Task: estimate the r2SCAN result for La7TiNb24O72 (P1).
Answer: mean atomic volume 14.0 Å3/atom

Task: estimate the r2SCAN result for ordered Mg0.8Zn0.2O (C2/m).
Answer: mean atomic volume 9.4 Å3/atom

Task: estimate the r2SCAN result for Hg3(BO3)(PO4) (Pna21).
Answer: mean atomic volume 13.6 Å3/atom

Q: What does r2SCAN give for Zr7Pt3 (P63mc)?
A: The mean atomic volume is 21.6 Å3/atom.

Q: What does r²SCAN+rVV10 give for Ag2HgGeSe2S2 (C2)?
A: The mean atomic volume is 24.0 Å3/atom.

Q: What does r2SCAN give for Sr7Pb3N2 (Cmmm)?
A: The mean atomic volume is 29.6 Å3/atom.

Q: What does r2SCAN give for Ti3Rh2Cd3 (P4/mmm)?
A: The mean atomic volume is 17.3 Å3/atom.

Task: estimate the HSE06+D3 result for Tm3Ga5O12 (Ia-3d).
Answer: mean atomic volume 11.0 Å3/atom

Task: estimate the r²SCAN+rVV10 result for SnSb4Se8 (F-43m).
Answer: mean atomic volume 30.7 Å3/atom

Q: What does r²SCANh give for Mo2O3 (R-3c)?
A: The mean atomic volume is 10.7 Å3/atom.

Task: estimate the r2SCAN result for LaHf2F11 (Ibam).
Answer: mean atomic volume 15.6 Å3/atom

Q: What does r2SCAN give for Ca2SiN2 (P42/mbc) (ISPIN = 1)?
A: The mean atomic volume is 15.1 Å3/atom.

Q: What does r2SCAN give for MgGa2Te4 (I-4)?
A: The mean atomic volume is 32.7 Å3/atom.

Q: What does r²SCAN+rVV10 give for BaMo6Te3S3 (P-6)?
A: The mean atomic volume is 23.8 Å3/atom.

Q: What does r2SCAN give for ScCu3 (I4/mmm)?
A: The mean atomic volume is 13.9 Å3/atom.

Task: estimate the r²SCAN+D4 result for HfTa2Te6 (C2/m).
Answer: mean atomic volume 28.6 Å3/atom

Task: estimate the r²SCANh result for La20Ag3CuS32 (I-4).
Answer: mean atomic volume 23.7 Å3/atom

Task: estimate the r2SCAN result for PuTa2Ru3 (P4/mmm).
Answer: mean atomic volume 17.3 Å3/atom

Task: estimate the r²SCAN+rVV10 result for ordered Mg0.5Cd0.5Se (Pmn21).
Answer: mean atomic volume 27.2 Å3/atom

Q: What does r2SCAN give for Ir16O45(ClO3) (R3) (ISPIN = 1)?
A: The mean atomic volume is 11.0 Å3/atom.

Q: What does r²SCAN+D4 give for ZrSeS (P3m1)?
A: The mean atomic volume is 24.6 Å3/atom.

Q: What does r2SCAN give for HfIrGa (P-62m)?
A: The mean atomic volume is 16.6 Å3/atom.

Q: What does r²SCAN+rVV10 give for TmCuS2 (Pnma)?
A: The mean atomic volume is 19.7 Å3/atom.
Experimentally, it has a volume of 20.40 Å³/atom (diffraction).

Q: What does r2SCAN give for Sc4CoNi2 (R-3m)?
A: The mean atomic volume is 17.4 Å3/atom.

Q: What does HSEsol give for Mg8Cd8OSe8S7 (Cm)?
A: The mean atomic volume is 24.2 Å3/atom.

Task: estimate the r2SCAN result for brannerite-type MnV2O6.
Answer: mean atomic volume 11.2 Å3/atom
When it is measured, the volume is 11.39 Å³/atom (diffraction).

Task: estimate the r²SCANh result for anatase (TiO2).
Answer: mean atomic volume 11.3 Å3/atom
As measured, TiO2 (I41/amd) has a volume of 12.01 Å³/atom (diffraction).

Task: estimate the HSE06 result for BaCaCdSe3 (Cmcm).
Answer: mean atomic volume 29.3 Å3/atom

Task: estimate the r2SCAN result for KTe (P63/mmc).
Answer: mean atomic volume 41.7 Å3/atom
Measurements on KTe (P-62m) find a volume of 43.66 Å³/atom (diffraction).

Task: estimate the r²SCAN+rVV10 result for alpha-PbO2 (Pbcn).
Answer: mean atomic volume 13.5 Å3/atom
Experiment gives it a volume of 13.49 Å³/atom (diffraction).

Q: What does r2SCAN give for LiTb2Pd5 (I4/mmm)?
A: The mean atomic volume is 17.1 Å3/atom.

Task: estimate the r2SCAN result for In2O(PO4) (P-1).
Answer: mean atomic volume 12.5 Å3/atom
As measured, it has a volume of 12.28 Å³/atom (diffraction).